Within MACE-MPA-0+D3(BJ) (machine-learned potential), Ga2SeS (P6_3mc) (-0.75% biaxial strain in the (0001) plane) is found to have a volume per atom of 23 A^3/atom.
Within SevenNet-l3i5 (machine-learned potential), RuW3CN3 (P3m1) is found to have a volume per atom of 11 A^3/atom.
CoCuAl6 (P-6m2) (at 2.5 GPa) was studied in RPBE, where its volume per atom equals 15 A^3/atom.
InGaN2 (R-3m) (-2.4% biaxial strain in the (0001) plane) was studied in PBEsol, where its volume per atom equals 11 A^3/atom.
Within PET-OMat-S+D3(BJ) (machine-learned potential), Mo3WS8 (Imm2) (+0.75% uniaxial strain along [100]) is found to have a volume per atom of 18 A^3/atom.
Ge9Si (I-4m2) (+1.2% biaxial strain in the (001) plane) was studied in GFN1-xTB (tight binding), where its volume per atom equals 24 A^3/atom.
Within PBE, WTa (Cmmm) (+2.4% biaxial strain in the (001) plane) is found to have a volume per atom of 17 A^3/atom.
CoRh (P-6m2) (+2.4% biaxial strain in the (10-10) plane) was studied in PBEsol, where its volume per atom equals 13 A^3/atom.
Within r2SCAN, Ru4GeSi3 (R3) is found to have a volume per atom of 13 A^3/atom.
Within PBE, Sn2KI5 (I4/mcm) is found to have a volume per atom of 41 A^3/atom.
Within EAM (force field), Al2Pd3Ni3 (R3m) (at 20 GPa) is found to have a volume per atom of 12 A^3/atom.
MoV3 (Fm-3m) was studied in r2SCAN, where its volume per atom equals 14 A^3/atom.
Within PBEsol, nickel selenide (Fm-3m) (+1% biaxial strain in the (001) plane) is found to have a volume per atom of 15 A^3/atom. When unstrained NiSe (P63/mmc) is measured, the volume is 15.51 Å³/atom (diffraction).
Co3Fe (P4/mmm) was studied in SCAN, where its volume per atom equals 11 A^3/atom.
SnGeSeTe (P4mm) (+3% uniaxial strain along [100]) was studied in optB88-vdW, where its volume per atom equals 29 A^3/atom.
PbB2GeO6 (R-3) (-1.5% biaxial strain in the (0001) plane) was studied in PBE, where its volume per atom equals 11 A^3/atom.
Within PBE, NiDyGe3 (Cmmm) is found to have a volume per atom of 18 A^3/atom.
RuAlO3 (Pm-3m) was studied in PBE (remark: not the ground state), where its volume per atom equals 10 A^3/atom.
Within PET-OMat-S (machine-learned potential), TaSiC2 (P3m1) is found to have a volume per atom of 12 A^3/atom.
Ti3TaSi2Ge2 (Pmmm) (-3% biaxial strain in the (100) plane) was studied in PBE, where its volume per atom equals 15 A^3/atom.
RuBiO3 (R3c) (+3% biaxial strain in the (0001) plane) was studied in PBEsol, where its volume per atom equals 12 A^3/atom.
Within PET-OMat-S (machine-learned potential), CeOs4P12 (Im-3) is found to have a volume per atom of 16 A^3/atom.
Ga2YLaO6 (R32) was studied in PBE, where its volume per atom equals 12 A^3/atom.
SnGe3S4 (C2/m) was studied in PBEsol, where its volume per atom equals 20 A^3/atom.
SnSi3O8 (Imm2) was studied in SevenNet-0 (machine-learned potential), where its volume per atom equals 9 A^3/atom.
Sn4SSe7 (Pm) was studied in PBE+D3(BJ), where its volume per atom equals 26 A^3/atom.
Zn2SeTe (P3m1) was studied in PBE, where its volume per atom equals 27 A^3/atom.
Fe4Co3Ni (I4/mmm) (-1.2% biaxial strain in the (100) plane) was studied in PET-OMat-S (machine-learned potential), where its volume per atom equals 11 A^3/atom.
Within PBEsol, Cu2AgCo (P2) is found to have a volume per atom of 13 A^3/atom.
Within optB88-vdW, MoW2Si6 (C222) (-0.5% uniaxial strain along [001]) is found to have a volume per atom of 14 A^3/atom.
Re3WB8 (Imm2) was studied in PBEsol, where its volume per atom equals 9 A^3/atom.
Within revPBE, indium oxide (Pnma) is found to have a volume per atom of 13 A^3/atom. When In2O3 (R-3c) is measured, the volume is 12.61 Å³/atom (diffraction).